DFT results

Compound & Space group & Case & Functional & Remark & Result & measured \\
\hline
C2Ge2Pb & Ima2 & - & DFT-r2SCAN & - & density 7.136 g/cm³; mean distance to the nearest neighbour 1.979 Å; lattice constant a 2.674 Å; lattice constant b 6.693 Å; lattice constant c 19.58 Å; mean distance from the Pb site to its 3 nearest neighbours 2.691 Å & - \\
epsilon-bismuth oxide & Pccn & +1% axial strain in the [100] direction & DFT-PBEsol & - & median energy of the optical transitions 5.662 eV; energy relative to the unstrained cell 0.027 meV/atom; uniaxial stress, positive in tension 0.201 GPa & - \\
gamma-MoC & P-6m2 & - & MACE-MPA-0 (machine-learned potential) & - & formation energy -0.1 eV per atom & formation enthalpy -8.4 kJ/mol (simple hexagonal, 298 K) \\
KO2Sm & R-3m & - & DFT-PBEsol & - & lattice constant a 3.532 Å; lattice constant c 18.40 Å; density 5.549 g/cm³; mean distance to the nearest neighbour 2.456 Å; shortest distance from K to its first shell of neighbours 2.795 Å; longest distance from K to its first shell of neighbours 2.795 Å & a = 3.55, c = 18.55 Å (α-NaFeO2 type, X-ray powder diffraction), density 5.45 g/cm³ (α-NaFeO2 type, X-ray density) \\
CaF6NaY & P3 & - & DFT-HSE06 & - & lattice constant a 5.993 Å; lattice constant c 3.561 Å; density 3.988 g/cm³; mean distance to the nearest neighbour 2.303 Å & - \\
BaO3Sr2 & C2/c & - & rigid-ion Morse (force field) & - & transverse speed of sound in a polycrystal 2.576 km/s; elastic Debye temperature 324.3 K & - \\
O7PV3 & R3m & up-up-down spin configuration & PBE0 & - & largest spin moment on one atom 1.849 μB; energy relative to the parallel start 10.50 meV per V atom & - \\
Ba2Pt4Sn3Bi & P-4m2 & - & DFT-r2SCAN & - & formation energy -0.8 eV per atom & - \\
ScSiS3 & R-3 & - & HSE06+D3 & - & calculated band gap 2.1 eV & - \\
Hg2PbS3 & P-3m1 & - & DFT-PBEsol & - & volume 22 Å³ per atom & - \\
AlRh5Zn4 & P4/mmm & - & DFT-r2SCAN & - & formation energy -0.6 eV per atom & - \\
GaSb2Se & R3m & - & SevenNet-l3i5 (machine-learned potential) & - & formation energy -0.1 eV per atom & - \\
PbSrBiSbO6 & F-43m & - & MACE-MPA-0 (machine-learned potential) & - & formation energy -1.7 eV per atom & - \\
ordered Mg0.25Hg0.75S0.5Se0.5 & R3m & biaxial ε_∥ = +1%, (0001) plane & DFT-PBEsol & - & volume 27 Å³ per atom & - \\
LiBaCa3B3N6 & R-3m & - & mTASK & - & hole mass (harmonic mean over directions) 0.936 m_e & - \\
CuSb3Zr2 & P-4m2 & biaxial ε_∥ = +2%, (001) plane & r2SCAN+rVV10 & - & volume 23 Å³ per atom & unstrained CuSb3Zr2 (P-4m2): volume 22.51 Å³/atom (diffraction) \\
FeNiSi & P63/mmc & - & PET-OMat-S (machine-learned potential) & - & lowest optical phonon at the zone centre (negative if imaginary) -100.4 cm⁻¹ & - \\
C10H12P2O8S2 & P-1 & - & r2SCAN+D3(BJ) & - & density 1.684 g/cm³; mean distance to the nearest neighbour 1.230 Å; lattice constant a 6.994 Å; lattice constant b 7.104 Å; lattice constant c 8.238 Å; mean distance from the P site to its first shell of neighbours 1.414 Å & - \\
OSSb & I4/mmm & under 6 GPa & MS2 & - & density of states within about 0.2 eV of the Fermi level 0.085 states/eV per atom & - \\
CrIr2Ni9 & P4/mmm & with the lattice vectors of CrFe2Ni9 & OFR2 & - & net magnetic moment 0.2 μB per atom & - \\
TaNb2MoW12 & Fmmm & - & BEEF-vdW & - & density of states within about 0.4 eV of the Fermi level 0.434 states/eV per atom & - \\
Mn2NbTi & P4/mmm & with the lattice vectors of HfNbMn2 & DFT-r2SCAN & doubtful & calculated band gap 0.0 eV & - \\
Co2TaTi5 & P-4m2 & - & DFT-PBEsol & - & volume 15 Å³ per atom & - \\
C6H14N4O4Te2 & P-1 & - & r2SCAN+D3(BJ) & - & lattice constant a 6.170 Å; lattice constant b 7.797 Å; lattice constant c 8.601 Å; density 2.191 g/cm³; mean distance to the nearest neighbour 1.173 Å; shortest distance from O to its first shell of neighbours 1.210 Å & - \\